DFT results

## Pt2SSe3 (space group P-3m1), P-3m1 order with 12% unlike pairs
LDA results
remark: doubtful: it includes the strain energy of another functional's geometry
ΔHf: -0.4 eV/atom

## CuTi (space group R-3m)
r2SCAN results
remark: doubtful: it includes the strain energy of another functional's geometry
ΔHf: 0.2 eV/atom
experiment: CuTi (P4/nmm): formation enthalpy -19.2 kJ/mol (powder, high-temperature calorimetry)

## beta-TaNO
PBEsol results
ΔHf: -2.1 eV/atom

## ordered Ni2Ge0.5Si0.5 (space group Pmn21)
SevenNet-0 (machine-learned potential) results
ΔHf: -0.4 eV/atom

## HGaO2 (space group P213)
LDA results
remark: doubtful: it includes the strain energy of another functional's geometry
ΔHf: -1.8 eV/atom
experiment: HGaO2 (Pnma): formation enthalpy -705.1 kJ/mol (powder, from solubility measurements and heat-capacity entropy)

## PtPdSbAs (space group P3m1)
PBEsol results
ΔHf: -0.4 eV/atom

## ordered Sn1.5Ge0.5C (space group P3m1)
LDA results
remark: doubtful: it includes the strain energy of another functional's geometry
ΔHf: 0.8 eV/atom

## ordered Mg0.5Cd0.5Se0.75Te0.25 (space group Cm)
PET-MAD-S 1.6 (machine-learned potential) results
ΔHf: -1.0 eV/atom